WC predicts that rhombohedral Zr2V3Fe in R-3m, No. 166 has a ΔEf of -0.14 eV atom⁻¹. DFT-PBEsol predicts that monoclinic Y6ScInN8 in C2/m, No. 12 (-1% isotropic strain within the (001) plane) has an atomic volume of 13.5 A^3/atom. PET-OMat-S (machine-learned potential) gives cubic iron (Fe) in Fm-3m, No. 225 an atomic volume of 10.3 A^3/atom. As measured, Fe (Im-3m) has a volume of 11.73 Å³/atom (diffraction). DFT-PBEsol predicts that tetragonal Cd3F2Br4 in I4/mmm, No. 139 (+2.4% (001) biaxial strain, out-of-plane dimension fixed) has a strain energy of 6.695 meV/atom and an average of the two in-plane principal stresses (tension taken as positive) of 1.418 GPa. PET-OMAD-S (machine-learned potential) predicts that rhombohedral Al2H in R-3m, No. 166 has a ΔEf of 0.20 eV atom⁻¹. PET-OMAD-S (machine-learned potential) predicts that rhombohedral In5PSb4 in R3m, No. 160 (uniaxial [0001] strain of -1.5%) has an atomic volume of 32.4 A^3/atom. DFT-PBEsol predicts that rhombohedral AlBN2 in R3m, No. 160 (uniaxial [0001] strain of -0.5%) has a lattice parameter a of 2.849 Å, a lattice parameter c of 13.94 Å, a calculated density of 3.344 g/cc, an average nearest-neighbour interatomic distance of 1.640 Å, a minimum first-shell distance around Al of 1.803 Å and a largest Al–ligand distance in the first coordination shell of 1.873 Å. DFT-PBEsol predicts that tetragonal HfWO4 in P4/mmm, No. 123 has a calculated density of 11.66 g/cc, an average nearest-neighbour interatomic distance of 2.127 Å, a lattice parameter a of 3.534 Å, a lattice parameter c of 4.859 Å and an avg. NN distance at the W site (4 neighbors) of 2.118 Å. PET-OMat-S (machine-learned potential) gives monoclinic TaNbV2N4 in Pm, No. 6 a B0 of 330 GPa. DFT-PBE predicts that tetragonal Fe2Pt3Pd3 in P4mm, No. 99 (-1.5% isotropic strain within the (001) plane) has an atomic volume of 14.6 A^3/atom. DFT-PBEsol gives OI-hafnia a calculated density of 10.30 g/cc, an average nearest-neighbour interatomic distance of 2.082 Å, a lattice parameter a of 5.135 Å, a unit-cell edge length b of 5.249 Å, a lattice parameter c of 10.07 Å and a d_min(Hf–any atom) of 2.041 Å. As measured, it has a = 5.06, b = 10.017, c = 5.228 Å (diffraction, on the paper's own axes). As measured, HfO2 (phase not stated) has a density of 10.01 g/cm³. r2SCAN+SOC gives hexagonal LuOs3B2 in P6/mmm, No. 191 (-0.8% isotropic strain within the (10-10) plane) an electronic DOS in a window of about ±0.2 eV centered on the Fermi energy of 0.509 states/eV per atom. DFT-PBE predicts that orthorhombic CoPtPdNi in Cmmm, No. 65 has an electronic DOS in a window of about ±0.2 eV centered on the Fermi energy of 1.258 states/eV per atom, a spin polarization ratio near the Fermi energy of -62.37 % and a highest spin moment of any atom of 1.950 μB. DFT-r2SCAN predicts that hexagonal Sc2CO in P-6m2, No. 187 has an electronic DOS in a window of about ±0.2 eV centered on the Fermi energy of 0.029 states/eV per atom. rev-vdW-DF2 gives trigonal WVSeTe3 in P3m1, No. 156 (+2.4% (0001) biaxial strain, out-of-plane dimension fixed) an average nearest-neighbour interatomic distance of 2.676 Å, a minimum first-shell distance around Se of 2.594 Å and a largest Se–ligand distance in the first coordination shell of 2.594 Å. DFT-r2SCAN predicts that orthorhombic LiCu2F5 in Cmcm, No. 63 has a magnetization M of 0.25 μ_B/atom.